Simulation summary

Compound; Symmetry; System; Functional; B_0 [GPa]; experiment
ordered BeTe0.5Se0.5; P-4m2, no. 115; -; PET-OMAD-S (machine-learned potential); 67; -
Pb3 Y1; Pm-3m, no. 221; -; GGA-PBEsol; 57; -
LiPdAl2; Fm-3m; -; PET-OMAD-S (machine-learned potential); 103; -
Al1 As1; -; -; GGA-PBE; 67; bulk modulus 74 GPa (X-ray diffraction in a diamond anvil cell)
Ta2WCu; P4/mmm; -; GGA-PBEsol; 225; -
laurite (RuS2); -; -; GGA-PBEsol; 197; -
Al1 Ir2 Nb1; P4/mmm, no. 123; -; GGA-PBEsol; 269; -
ordered Mg0.5Zn0.5O; P3m1, no. 156; (0001)-plane biaxial strain: +1.5%; GGA-PBEsol; 122; -